Zr2CN in No. 156 | r2SCAN | lattice constant a: 3.292 Å | lattice constant c: 16.11 Å | density: 6.869 g/cm³ | mean distance to the nearest neighbour: 2.306 Å
Si5C in No. 119, [001] axis strained uniaxially by +2% | r2SCAN | lattice constant a: 3.562 Å | lattice constant c: 15.73 Å | density: 2.536 g/cm³ | mean distance to the nearest neighbour: 2.174 Å | shortest distance from C to its first shell of neighbours: 2.053 Å | longest distance from C to its first shell of neighbours: 2.053 Å
NbWTe4 in No. 187 | rev-vdW-DF2 | lattice constant a: 3.614 Å | lattice constant c: 13.93 Å | density: 8.300 g/cm³ | mean distance to the nearest neighbour: 2.776 Å | shortest distance from W to its first shell of neighbours: 2.754 Å | longest distance from W to its first shell of neighbours: 2.754 Å
HfZr2N3 in No. 12 | PBEsol | lattice constant a: 16.69 Å | lattice constant b: 3.204 Å | lattice constant c: 5.545 Å | density: 9.573 g/cm³ | mean distance to the nearest neighbour: 2.250 Å
MoP in P-6m2 | PBE | lattice constant a: 3.244 Å | lattice constant c: 3.194 Å | density: 7.240 g/cm³ | mean distance to the nearest neighbour: 2.461 Å; vs experiment: a = 3.23, c = 3.207 Å (WC type, hexagonal), density 7.271 g/cm³ (X-ray)
Ruddlesden-Popper Ba2PbO4 in No. 139 | PBE | lattice constant a: 4.392 Å | lattice constant c: 13.42 Å | density: 7.000 g/cm³ | mean distance to the nearest neighbour: 2.305 Å | shortest distance from O to its first shell of neighbours: 2.186 Å | longest distance from O to its first shell of neighbours: 2.196 Å; vs experiment: a = 4.305, c = 13.273 Å (K2MgF4 type), density 7.34 g/cm³ (tetragonal)
SbBN2 in No. 59, pressurized to 3 GPa | rev-vdW-DF2 | lattice constant a: 2.706 Å | lattice constant b: 4.698 Å | lattice constant c: 7.071 Å | density: 5.933 g/cm³ | mean distance to the nearest neighbour: 1.637 Å | shortest distance from B to its first shell of neighbours: 1.470 Å
Y2ScInN4 in No. 12 | PBE | lattice constant a: 11.04 Å | lattice constant b: 3.382 Å | lattice constant c: 5.871 Å | density: 6.048 g/cm³ | mean distance to the nearest neighbour: 2.345 Å | β of the conventional cell: 99.77 °
In3AlAs4 in No. 160, biaxially strained by +0.75% in the (0001) plane | PBE | lattice constant a: 4.326 Å | lattice constant c: 41.94 Å | density: 4.917 g/cm³ | mean distance to the nearest neighbour: 2.608 Å | shortest distance from As to its first shell of neighbours: 2.478 Å | longest distance from As to its first shell of neighbours: 2.690 Å
MgNiH2 in P4/mmm, +1% biaxial strain in the (001) plane | PBEsol | lattice constant a: 3.285 Å | lattice constant c: 3.124 Å | density: 4.189 g/cm³ | mean distance to the nearest neighbour: 1.798 Å | shortest distance from Ni to its first shell of neighbours: 1.642 Å | longest distance from Ni to its first shell of neighbours: 1.642 Å
Ta2TiSi6 in No. 21, [010] axis strained uniaxially by -2% | PBEsol | lattice constant a: 4.743 Å | lattice constant b: 8.055 Å | lattice constant c: 6.571 Å | density: 7.650 g/cm³ | mean distance to the nearest neighbour: 2.554 Å | shortest distance from Ta to its first shell of neighbours: 2.597 Å
Pt8GeSi7 in No. 8, biaxially strained by +1% in the (010) plane | PBE | lattice constant a: 12.19 Å | lattice constant b: 7.210 Å | lattice constant c: 5.732 Å | density: 12.07 g/cm³ | mean distance to the nearest neighbour: 2.456 Å | shortest distance from Ge to its first shell of neighbours: 2.539 Å
LiNbO3-type LiTaO3 | PBEsol | lattice constant a: 5.139 Å | lattice constant c: 13.77 Å | density: 7.463 g/cm³ | mean distance to the nearest neighbour: 1.944 Å | shortest distance from Ta to another atom: 1.922 Å; vs experiment: a = 5.154, c = 13.781 Å (single crystal, 298 K, congruent composition), density 7.46 g/cm³ (trigonal (3m), single crystal)
Ta2Al3C4 in No. 194, pressurized to 2.5 GPa | r2SCAN | lattice constant a: 3.272 Å | lattice constant c: 21.40 Å | density: 8.219 g/cm³ | mean distance to the nearest neighbour: 2.045 Å | shortest distance from Ta to its first shell of neighbours: 2.201 Å | longest distance from Ta to its first shell of neighbours: 2.436 Å
NiCu in No. 221 | PBEsol | lattice constant a: 2.789 Å | density: 9.361 g/cm³ | mean distance to the nearest neighbour: 2.415 Å
tetragonal ZnV2O4, [110] axis strained uniaxially by +2.4% | PBE | lattice constant a: 5.955 Å | lattice constant c: 8.470 Å | density: 5.117 g/cm³ | mean distance to the nearest neighbour: 1.985 Å | shortest distance from V to its first shell of neighbours: 2.012 Å | longest distance from V to its first shell of neighbours: 2.041 Å; vs experiment: unstrained ZnV2O4 (I41/amd): a = 5.953, c = 8.374 Å (1.8 K, neutron powder diffraction); unstrained ZnV2O4 (spinel, Fd-3m): density 5.17 g/cm³ (X-ray density)
GaAl3As4 in No. 38, [100] axis strained uniaxially by -3% | PBEsol | lattice constant a: 3.893 Å | lattice constant b: 8.029 Å | lattice constant c: 11.49 Å | density: 4.165 g/cm³ | mean distance to the nearest neighbour: 2.434 Å | shortest distance from Ga to its first shell of neighbours: 2.435 Å
HgZn4S3Se2 in No. 8, biaxially strained by -1% in the (0001) plane | PBEsol | lattice constant a: 6.714 Å | lattice constant b: 3.876 Å | lattice constant c: 16.53 Å | density: 5.580 g/cm³ | mean distance to the nearest neighbour: 2.364 Å | shortest distance from Zn to its first shell of neighbours: 2.309 Å
Ga2LuAlO6 in No. 146 | PBE | lattice constant a: 5.186 Å | lattice constant c: 13.58 Å | density: 6.889 g/cm³ | mean distance to the nearest neighbour: 1.958 Å | shortest distance from Lu to its first shell of neighbours: 2.148 Å | longest distance from Lu to its first shell of neighbours: 2.348 Å
MnAu2 in No. 139, pressurized to 15 GPa | PBE | lattice constant a: 3.283 Å | lattice constant c: 8.575 Å | density: 16.14 g/cm³ | mean distance to the nearest neighbour: 2.698 Å | shortest distance from Mn to its first shell of neighbours: 2.698 Å | longest distance from Mn to its first shell of neighbours: 2.912 Å; vs experiment: MnAu2 (body-centred tetragonal, I4/mmm) at ambient pressure: a = 3.363 Å (powder, Debye-Scherrer X-ray diffraction), density 15.33 g/cm³ (powder, Debye-Scherrer X-ray diffraction)
Na5LiS6 in No. 38, pressurized to 1 GPa | PBE | lattice constant a: 5.298 Å | lattice constant b: 12.94 Å | lattice constant c: 7.430 Å | density: 2.048 g/cm³ | mean distance to the nearest neighbour: 2.479 Å | shortest distance from Na to its first shell of neighbours: 2.839 Å
W2Mo3 in No. 166, pressurized to 5 GPa | PBEsol | lattice constant a: 2.947 Å | lattice constant c: 31.02 Å | density: 13.99 g/cm³ | mean distance to the nearest neighbour: 2.673 Å | shortest distance from W to its first shell of neighbours: 2.683 Å | longest distance from W to its first shell of neighbours: 2.947 Å
In2B4N3P3 in No. 38 | PBE+D3(BJ) | lattice constant a: 6.671 Å | lattice constant b: 3.182 Å | lattice constant c: 17.10 Å | density: 3.731 g/cm³ | mean distance to the nearest neighbour: 1.698 Å
HfO2 in P42/nmc, at 2.5 GPa | PBE | lattice constant a: 3.577 Å | lattice constant c: 5.192 Å | density: 10.53 g/cm³ | mean distance to the nearest neighbour: 2.063 Å | shortest distance from O to its first shell of neighbours: 2.063 Å | longest distance from O to its first shell of neighbours: 2.063 Å; vs experiment: HfO2 (phase not stated) at ambient pressure: density 10.2 g/cm³
orthorhombic ZnGeN2 in No. 33, biaxially strained by +3% in the (001) plane | PBEsol | lattice constant a: 5.607 Å | lattice constant b: 6.601 Å | lattice constant c: 5.109 Å | density: 5.832 g/cm³ | mean distance to the nearest neighbour: 1.923 Å | shortest distance from Ge to its first shell of neighbours: 1.875 Å; vs experiment: ZnGeN2 (Pna21): a = 5.467, b = 6.446, c = 5.191 Å (powder XRD, on the paper's own axes)
Ti3Pt2NiGe3 in No. 119, biaxially strained by +2.4% in the (001) plane | r2SCAN | lattice constant a: 4.216 Å | lattice constant c: 17.27 Å | density: 8.768 g/cm³ | mean distance to the nearest neighbour: 2.534 Å | shortest distance from Ni to its first shell of neighbours: 2.498 Å | longest distance from Ni to its first shell of neighbours: 2.508 Å
CaAl2HfO6 in No. 44 | PBE | lattice constant a: 5.271 Å | lattice constant b: 7.495 Å | lattice constant c: 5.165 Å | density: 5.998 g/cm³ | mean distance to the nearest neighbour: 1.951 Å | shortest distance from Ca to its first shell of neighbours: 2.200 Å
Ag6AsPO8 in No. 195, pressurized to 12 GPa | PBEsol | lattice constant a: 5.850 Å | density: 7.307 g/cm³ | mean distance to the nearest neighbour: 1.856 Å | shortest distance from P to its first shell of neighbours: 1.550 Å | longest distance from P to its first shell of neighbours: 1.550 Å | change in volume: -9.326 %
TiAl in No. 187, biaxially strained by +1% in the (0001) plane | PBE | lattice constant a: 2.911 Å | lattice constant c: 4.615 Å | density: 3.668 g/cm³ | mean distance to the nearest neighbour: 2.855 Å | shortest distance from Ti to its first shell of neighbours: 2.855 Å | longest distance from Ti to its first shell of neighbours: 2.911 Å; vs experiment: unstrained TiAl (P4/mmm): density 3.9 g/cm³
InCl3 in No. 164, pressurized to 12 GPa | PBEsol | lattice constant a: 4.369 Å | lattice constant c: 4.946 Å | density: 4.492 g/cm³ | mean distance to the nearest neighbour: 2.556 Å | mean distance from the Cl site to its first shell of neighbours: 2.839 Å; vs experiment: InCl3 (C2/m) at ambient pressure: density 3.45 g/cm³
Sb2S3 in No. 166, biaxially strained by -1% in the (0001) plane | PBE+D3(BJ) | lattice constant a: 3.844 Å | density: 4.811 g/cm³ | mean distance to the nearest neighbour: 2.698 Å | shortest distance from S to its first shell of neighbours: 2.656 Å | longest distance from S to its first shell of neighbours: 2.864 Å; vs experiment: unstrained Sb2S3 (orthorhombic, Pnma): density 4.562 g/cm³ (298 K)
FePt2Ni in P4/mmm | PBE | lattice constant a: 3.865 Å | lattice constant c: 3.683 Å | density: 15.24 g/cm³ | mean distance to the nearest neighbour: 2.669 Å; vs experiment: a = 3.871, c = 3.635 Å (ferronickelplatinum), density 15.39 g/cm³ (ferronickelplatinum)